Computed values

1. TiTa2NbCo8 (space group P3m1, #156): MACE-MPA-0 (machine-learned potential) C44 50.87 GPa, Poisson's ratio (Voigt–Reuss–Hill average) 0.359
2. CdCo2Sb2P6O24 (space group R-3): PET-OMat-S (machine-learned potential) C44 41.66 GPa, highest Gamma-point phonon wavenumber of the calculated cell 1165 cm-1, Poisson's ratio (Voigt–Reuss–Hill average) 0.245, longitudinal wave velocity of the polycrystalline aggregate 5.823 km/s, transverse acoustic velocity vT in polycrystalline form 3.382 km/s, Debye temperature (elastic) 475.2 K
3. Mo3CrN4 (space group P-6m2, #187): PET-OMat-S (machine-learned potential) C44 187.6 GPa, Poisson's ratio (Voigt–Reuss–Hill average) 0.254, longitudinal wave velocity of the polycrystalline aggregate 8.186 km/s, transverse acoustic velocity vT in polycrystalline form 4.698 km/s, Debye temperature (elastic) 730.7 K
4. ordered In0.5Ga0.5Se (space group P-3m1, #164): PET-MAD-S 1.6+D3(BJ) (machine-learned potential) C44 9.40 GPa, Poisson's ratio (Voigt–Reuss–Hill average) 0.261
5. MgY2Sb2 (space group P4/mbm, #127): PET-MAD-S 1.6 (machine-learned potential) C44 45.94 GPa, highest Gamma-point phonon wavenumber of the calculated cell 189.4 cm-1
6. ScSbSe2Te (space group R3m, #160): MACE-MPA-0+D3(BJ) (machine-learned potential) C44 30.37 GPa, Poisson's ratio (Voigt–Reuss–Hill average) 0.259
7. In4AlP5 (space group R3m): PET-OMat-S (machine-learned potential) C44 29.55 GPa
8. Cd2HgSeTe2 (space group P3m1, #156): PET-OMat-S+D3(BJ) (machine-learned potential) C44 9.72 GPa, Poisson's ratio (Voigt–Reuss–Hill average) 0.370, longitudinal wave velocity of the polycrystalline aggregate 2.986 km/s, transverse acoustic velocity vT in polycrystalline form 1.357 km/s, Debye temperature (elastic) 142.1 K
9. NiHgAl4 (space group R-3m): MACE-MPA-0 (machine-learned potential) C44 36.15 GPa
10. InGa2AlS6 (space group R3, #146): PET-OMat-S+D3(BJ) (machine-learned potential) C44 20.83 GPa, highest Gamma-point phonon wavenumber of the calculated cell 375.6 cm-1, alloy formation enthalpy from the R3 parent compounds Ga3AlS6 and In3AlS6 6.917 meV per atom, Poisson's ratio (Voigt–Reuss–Hill average) 0.348, longitudinal wave velocity of the polycrystalline aggregate 5.510 km/s, transverse acoustic velocity vT in polycrystalline form 2.663 km/s
11. InPbTe2 (space group R-3m, #166): PET-OMAD-S (machine-learned potential) C44 30.57 GPa, Poisson's ratio (Voigt–Reuss–Hill average) 0.320, longitudinal wave velocity of the polycrystalline aggregate 2.957 km/s, transverse acoustic velocity vT in polycrystalline form 1.521 km/s, Debye temperature (elastic) 161.5 K
12. NaLi6Sc (space group R-3m, #166): PET-OMat-S (machine-learned potential) C44 4.98 GPa, Poisson's ratio (Voigt–Reuss–Hill average) 0.377, longitudinal wave velocity of the polycrystalline aggregate 4.503 km/s, transverse acoustic velocity vT in polycrystalline form 2.001 km/s, Debye temperature (elastic) 239.4 K
13. ordered InP0.5Sb0.5 (space group P3m1, #156): PET-OMat-S+D3(BJ) (machine-learned potential) C44 17.07 GPa, Poisson's ratio (Voigt–Reuss–Hill average) 0.318, empirical-model Hv 3.077 GPa, longitudinal wave velocity of the polycrystalline aggregate 3.810 km/s, transverse acoustic velocity vT in polycrystalline form 1.970 km/s, Debye temperature (elastic) 210.8 K
14. wurtzite aluminium nitride (space group P63mc, #186): r2SCAN+D3(BJ) C44 123.9 GPa, Poisson's ratio (Voigt–Reuss–Hill average) 0.243, longitudinal wave velocity of the polycrystalline aggregate 10.89 km/s, transverse acoustic velocity vT in polycrystalline form 6.350 km/s, Debye temperature (elastic) 963.6 K [expt.: C44 118 GPa (hexagonal, single crystal, 298 K), Poisson's ratio 0.24 (ceramic, substrate material), longitudinal speed of sound 10.92 km/s (single crystal, average of measured single-crystal elastic constants), transverse speed of sound 6.27 km/s (typical polycrystalline ceramic, density 3.23 g/cm3), Debye temperature 970 K (300 K)]
15. ordered In0.5Al1.5O3 (space group R3, #146): SevenNet-l3i5 (machine-learned potential) C44 94.51 GPa
16. GaAl3AsSb3 (space group R3m, #160): DFT-PBE C44 27.30 GPa, Poisson's ratio (Voigt–Reuss–Hill average) 0.252, empirical-model Hv 4.603 GPa, longitudinal wave velocity of the polycrystalline aggregate 4.620 km/s, transverse acoustic velocity vT in polycrystalline form 2.660 km/s, Debye temperature (elastic) 288.0 K